Simulation summary

compound & symmetry & theory & remark & result & measured \\
\hline
Sr$_3$PbO$_4$ & Pm-3m, no. 221 & r²SCAN, averaged at 300 K & - & avg. m$_h$* 0.20 m₀ & - \\
Ni$_2$TiAl & Fm-3m, no. 225 & GGA-PBE & - & calculated density 6.22 g/cm³; energy above the lowest-energy combination of other phases -71 meV/atom; cohesive energy 5.18 eV atom⁻¹; D(E$_F$) 0.90 per eV per atom & density 6.38 g/cm³ (DO3) \\
BiHg$_2$F$_5$ & Cm, no. 8 & r²SCAN & - & net spin moment 0.0 μB/atom & - \\
CaC$_2$ & Immm, no. 71 & r²SCAN+rVV10 & - & photon-energy span of the optically clear window above the lowest-lying plasmon mode 0.00 eV; hyperbolic bandwidth 0.48 eV; chroma C* 1; L* colour parameter 60; a* (CIE 1976 L*a*b*) 1; b* -1 & - \\
LiBF4 & I-4 & r²SCAN+rVV10 & - & enthalpy of formation -3.2 eV atom⁻¹ & LiBF4 (P3121): formation enthalpy -1838.4 kJ/mol (298 K) \\
MgIn$_2$SnAs$_4$ & I-42m, no. 121 & HSE06 with spin-orbit coupling & - & theoretical electronic band gap 0.8 eV & - \\
KTaSiO$_5$ & Pna2$_1$, no. 33 & r²SCAN & - & net spin moment 0.0 μB/atom & - \\
BiSeI & P21/m & r²SCAN+rVV10 & without LO-TO splitting & ω$_{max}$(Γ) 173 cm-1 & BiSeI (Pnma): highest zone-centre phonon 181 cm⁻¹ (film, Raman) \\